Calculated properties

A thin film exposing the (11-20) face of Sr2AsI (~9 Å thick, indexed on the ordered crystal's axes, outermost As replaced by P) was studied in DFT (PBEsol), where its EA equals 2.2 eV. Within hybrid DFT (HSE06), the (10-10) surface of PdNi2Au3Sn6 (P-3m1) (10.7 Å film) is found to have a work function Φ of 4.4 eV. Within SG4, a Ca-on-Ba substitution (Ca_Ba) in BaLa2ZnO5 (I4/mcm) (1/4 substitution) (remark: doubtful: it includes the strain energy of another functional's geometry) is found to have a substitutional energy of 0.7 eV. Within PET-OMAD-S (machine-learned potential), LaPtAuGa2 (P4/nmm) is found to have a bulk elastic modulus of 106 GPa. PbCd3Se3S (Cm) was studied in DFT (PBEsol), where its volume equals 28 A^3/atom. TiSnPt2Se8 (Cm) was studied in HSE06+D3, where its theoretical direct gap Eg,dir equals 1.354 eV. Within PET-MAD-S 1.6 (machine-learned potential), Nb2Pt2Ag3Pd5 (Cm) is found to have a volume of 16 A^3/atom. The (100) surface of MgTaGe (P4/nmm) (11.9 Å film) was studied in HSE12s (remark: doubtful: it includes the strain energy of another functional's geometry), where its surface energy equals 1.8 J/m2. A Fe-on-Ta substitution (Fe_Ta) in L12 TaRh3 (1/8 substitution) was studied in DFT (r2SCAN), where its substitutional energy equals 2.3 eV. A neutral Hf-on-Ir antisite defect (Hf_Ir) (12-fold site) in HfIr6Si4 (P-6m2) (supercell size: 33 atoms, reference: pure elements) was studied in DFT (PBEsol), where its energy of formation equals 1.7 eV. A two-dimensional (2D) nanosheet of La2SnI2 (P-3m1) (3-layer-thick film) was studied in vdW-DF3-opt2, where its EA equals 4.4 eV. A neutral Ti-on-Ru antisite defect (Ti_Ru) in Ti2RuZn (P4/mmm) (supercell of 32 atoms) was studied in DFT (r2SCAN), where its average nearest-neighbor outward relaxation at the defect site equals 0.030 Å and its largest displacement magnitude among host-lattice atoms equals 0.090 Å. Sr2CaCu3O6 (C2/m) was studied in rev-vdW-DF2 (remark: doubtful: it includes the strain energy of another functional's geometry), where its E_form equals -1.9 eV/atom. Within TASK, a neutral Al-on-Pt antisite (4-fold site) in Sr2Pt3PdAl4 (P-4m2) (30-atom cell) is found to have a density of electronic states g(E) within roughly 0.4 eV on either side of the Fermi level of 0.421 states/eV per atom. Within DFT (PBEsol), the (001) facet of Y2Sb (P4/nmm) (8.4 Å thick film) is found to have a density of electronic states g(E) within roughly 0.2 eV on either side of the Fermi level of 0.860 states/eV per atom. Within rev-vdW-DF2, a neutral Ru monovacancy (V_Ru) (7-fold site) in La8Ru3Pt2 (P-1) (supercell of 26 atoms) is found to have a density of electronic states g(E) within roughly 0.4 eV on either side of the Fermi level of 0.788 states/eV per atom. Within DFT (PBEsol), Sc2CoAl4Ge2 (I4/mmm) is found to have an E_form of -0.6 eV/atom. Within DFT (PBEsol), the (101) facet of Ti2Ni (I4/mmm) (14.2 Å thick film) is found to have a work function Φ of 3.2 eV. Within DFT (r2SCAN), a neutral Au-on-In antisite defect (Au_In) (site 1 of 3) in Au4In3Sn2Sb (P3m1) (supercell size: 30 atoms, reference: pure elements) is found to have an energy of formation of 0.5 eV. A two-dimensional (2D) nanosheet of Sc2BiSbTe6 (Pm) (1-layer-thick film) was studied in DFT (LDA), where its theoretical bandgap equals 1.1 eV. An I-on-Se substitution (I_Se) in In2GaTe2Se (C2) (1/5 substitution) was studied in hybrid DFT (HSE06), where its substitutional energy equals 0.2 eV. Within DFT (LDA), alpha-lead(II) oxide is found to have a theoretical widest DOS gap near the Fermi level EF of 1.130 eV and a theoretical ε(lowest unoccupied) − ε(highest occupied) of 1.130 eV. When it is measured, the band gap is 1.9 eV (tetragonal alpha-PbO, optical measurement). Ir4Sb3AsTe4 (P1) was studied in DFT (r2SCAN), where its electron band mass equals 0.76 mₑ. Within rVV10, Ti2Sn3S6Se4 (C2/m) is found to have a mean layer spacing of 5.991 Å. Sr2ZnO3 (Immm) was studied in hybrid DFT (HSE06), where its theoretical widest DOS gap near the Fermi level EF equals 2.409 eV and its theoretical ε(lowest unoccupied) − ε(highest occupied) equals 2.409 eV. In2TeS (Ima2) was studied in hybrid DFT (HSE06) (remark: doubtful: the cell and its end members may not have kept one structure), where its alloy formation enthalpy from the I4/mcm parent compounds InTe and InS equals 23.54 meV atom⁻¹. An In-on-Pd substitution (In_Pd) (next to 8 Pd and 3 Te) in Pd8GaTe2 (P-1) (1/24 substitution) was studied in PET-OMat-S (machine-learned potential), where its substitutional energy equals 0.0 eV. Within vdW-DF-cx, the (100) facet of Ca2ZnN2 (I4/mmm) (7.1 Å thick film) is found to have a work function Φ of 2.8 eV. Within DFT (PBEsol), Zr3Ti3CoSe2 (P-62m) is found to have an elastic tensor component C33 of 233.1 GPa, an elastic tensor component C44 of 99.74 GPa, a Poisson's ratio (Voigt–Reuss–Hill average) of 0.267, a longitudinal sound velocity vl (polycrystalline) of 6.009 km s⁻¹, a transverse acoustic velocity vT in polycrystalline form of 3.388 km s⁻¹ and a Debye temperature from elastic constants of 438.3 K. Within hybrid DFT (HSE06), a two-dimensional (2D) nanosheet of Ca2MnI6 is found to have an EA of 2.8 eV. WSSe (Pnnm) was studied in r²SCAN+D3(BJ), where its harmonic average of the effective mass of holes over crystal directions equals 0.741 mₑ. MgTmSn (I4/mmm) was studied in PET-OMat-S (machine-learned potential), where its volume equals 25 A^3/atom.